In5P3AsSb (space group R3m) | PET-OMAD-S (machine-learned potential) | lowest zone-center optical phonon frequency (negative if imaginary): 30.10 cm⁻¹
K2S (space group Fm-3m) | LDA | ε(0): 5.8
Co2Ni3Si10 (space group I4/mmm, tetragonal) | PBE (remark: doubtful: it includes the strain energy of another functional's geometry) | formation enthalpy: -0.39 eV/atom
Cs2Zn3N2Se (space group P6/mmm), at 1.5 GPa | PBE | dilatation ΔV/V: -6.958 %
Pd2GeSi (space group Pmn21), +0.75% biaxial strain in the (001) plane | r²SCAN | calculated energy gap: 0.00 eV
ZrCl4 (zirconium chloride) (space group P2/c, monoclinic) | r²SCAN+D3(BJ) (remark: doubtful) | cell volume per atom: 27.3 A^3/atom [observed: volume 27.82 Å³/atom (diffraction)]
SnGe2O6 (space group C222, orthorhombic) | PBE0 | calculated Eg (direct): 5.141 eV
TaVCSi (space group R3m), +2.25% biaxial strain in the (0001) plane | MACE-MPA-0 (machine-learned potential) | ΔE vs. the undeformed cell: 10.31 meV/atom | mean in-plane stress (negative in compression): 5.636 GPa
TiCl2 (space group P-3m1) | rVV10 | electronic density of states near the Fermi level (within about 0.2 eV): 0.762 states/eV per atom | mean Fermi speed: 2.850 10⁵ m/s | spin polarization near the Fermi level: 13.91 % | largest local magnetic moment (spin contribution): 0.230 Bohr magnetons
LuScNi12P7 (space group P-6, hexagonal) | PBE | unit-cell parameter a: 8.985 Å | lattice constant c: 3.624 Å
wurtzite cadmium monosulfide (space group P6_3mc, hexagonal), (0001) biaxial strain, ε = -1.6% | PBE | unit-cell parameter a: 4.133 Å | lattice constant c: 6.931 Å | theoretical density: 4.679 g/cm³ | ⟨dNN⟩: 2.551 Å | min. Cd–1NN distance: 2.551 Å | longest Cd bond length in the first coordination shell: 2.564 Å [observed: unstrained CdS (P63mc): a = 4.135 Å (300 K); unstrained CdS (hexagonal, P63mc): density 4.82 g/cm³ (298 K)]
GeCSi6 (space group R3, rhombohedral), (0001) biaxial strain, ε = -1% | GFN1-xTB (tight binding) | electronic density of states near the Fermi level (within about 0.2 eV): 0.223 states/eV per atom | ΔE vs. the undeformed cell: 1.466 meV/atom | mean in-plane stress (negative in compression): -1.343 GPa